crystal; space group; system; theory; remark; ΔEf [eV atom⁻¹]; experiment
intermetallic LuNiGa2; Cmcm, orthorhombic; -; r2SCAN; -; -0.69; -
cobalt palladium silicide CoPdSi4; R-3m, rhombohedral; -; optB88-vdW; doubtful: it includes the strain energy of another functional's geometry; -0.20; -
Ac2SiBr2; P-3m1, trigonal; 2D form, 1 ML; r²SCAN+D3(BJ)-ATM; -; -1.69; -
intermetallic Ti5Nb; Amm2, orthorhombic; -; BEEF-vdW; doubtful: it includes the strain energy of another functional's geometry; 0.05; -
NiS6F2; P-1; -; LDA; -; -0.71; -
Al2PAs; I-42d, tetragonal; -; MACE-MPA-0 (machine-learned potential); -; -0.56; -
barium palladium aluminum silicide BaPdAlSi2; I-4m2, tetragonal; -; PBEsol; -; -0.59; -
intermetallic Mn3Fe2Co; Cmm2, orthorhombic; -; MACE-MPA-0 (machine-learned potential); -; 0.06; -
cesium nickel telluride Cs2Ni3Te4; Fmmm, orthorhombic; -; PBEsol; doubtful: two programs disagree under PBEsol; -0.46; -
intermetallic Lu2Pt; Pnma, orthorhombic; -; PBEsol; -; -0.95; -
barium tungsten oxide Ba3W2O9; R-3c, rhombohedral; -; r²SCAN+D3(BJ)-ATM; doubtful: it includes the strain energy of another functional's geometry; -2.95; -
intermetallic Ba2MgAu6Al; R-3m, rhombohedral; -; PET-OMat-S (machine-learned potential); -; -0.61; -
Lu8O8H7F; R3m, rhombohedral; -; SevenNet-l3i5 (machine-learned potential); -; -2.51; -
Zr2Ge; I4/mcm; -; HSE06; doubtful: it includes the strain energy of another functional's geometry; -0.84; -
vanadium ruthenium silicide VRu3Si2; P4/mmm, tetragonal; -; MACE-MPA-0 (machine-learned potential); -; -0.57; -
intermetallic AuCu; I4_1/amd, tetragonal; -; vdW-DF3-opt2; doubtful: it includes the strain energy of another functional's geometry; -0.03; AuCu (P4/mmm): formation enthalpy -17.99 kJ/mol (320 K, liquid tin solution calorimetry)
VPd2Zn; P4/mmm; -; r2SCAN; -; -0.38; -
hexagonal copper(I) phosphide; -; -; MACE-MPA-0 (machine-learned potential); -; -0.03; formation enthalpy -125 kJ/mol
Zr2VFe3; P63/mmc; -; MACE-MPA-0 (machine-learned potential); -; -0.27; -
B4PN3; Imm2, orthorhombic; -; r²SCAN+rVV10; -; -0.79; -
Sc5Se4S; I4/m, tetragonal; -; LDA; doubtful: it includes the strain energy of another functional's geometry; -1.81; -
lithium thiogallate; I-42d, tetragonal; -; PBEsol; -; -1.04; -
Pb2Sn4S4TeSe; Cm, monoclinic; -; OFR2; doubtful: it includes the strain energy of another functional's geometry; -0.44; -
Rb4ZnCdPbSn; Cm, monoclinic; -; MACE-MPA-0 (machine-learned potential); -; -0.13; -
Ca9TeSe2C9; P-62m, hexagonal; -; MACE-MPA-0 (machine-learned potential); -; -0.63; -
In2Al3P3Sb2; R3m; -; PBEsol; -; -0.20; -
Rb2AsSnH; P2_1/m, monoclinic; -; r2SCAN; -; -0.42; -
Mg2La2Sb2N; I4/mmm; -; LDA; doubtful: it includes the strain energy of another functional's geometry; -1.06; -
indium gallium phosphide InGaP2; P3m1, trigonal; -; vdW-DF-cx; doubtful: it includes the strain energy of another functional's geometry; -0.24; -
HfZrSSe3; Cm, monoclinic; 2D form, 1 ML; PET-MAD-S 1.6+D3(BJ) (machine-learned potential); -; -1.56; -
lead iron bismuth oxide Pb2FeBiO6; C2/m, monoclinic; -; LDA; "not the ground state; doubtful: it includes the strain energy of another functional's geometry"; -1.42; -
MgTe; Pmmn; -; BLYP; -; -1.02; MgTe (P63mc): formation enthalpy -208 kJ/mol, or -1.08 eV/atom (powder, tabulated experimental enthalpy)